DFT results

DFT-HSE06 gives tetragonal Al₅Pd (I4/mcm) a volume of 16.8 Å³/atom. HISS predicts that tetragonal ZnTi₂Zr₃ (P4/mmm) has a volume of 20.0 Å³/atom. DFT-PBEsol predicts that Bi2O2Se (I4/mmm) (+1% biaxial strain in the (100) plane) has a volume of 18.5 Å³/atom. When unstrained Bi2O2Se (I4/mmm) is measured, the volume is 18.49 Å³/atom (diffraction). PET-OMat-S (machine-learned potential) predicts that hexagonal Zn₃LaAg₂ (P6/mmm) has a volume of 19.8 Å³/atom. Stillinger-Weber (force field) predicts that Cd3ZnS3Se (R3m) has a volume of 24.3 Å³/atom. DFT-PBEsol predicts that V4Cr2N3 (C2) has a volume of 9.9 Å³/atom. HSEsol gives orthorhombic GaNi₄Ti (Cmmm) a volume of 12.0 Å³/atom. DFT-PBEsol gives AlB4N5 (I-4m2) (-2.25% biaxial strain in the (001) plane) a volume of 6.5 Å³/atom.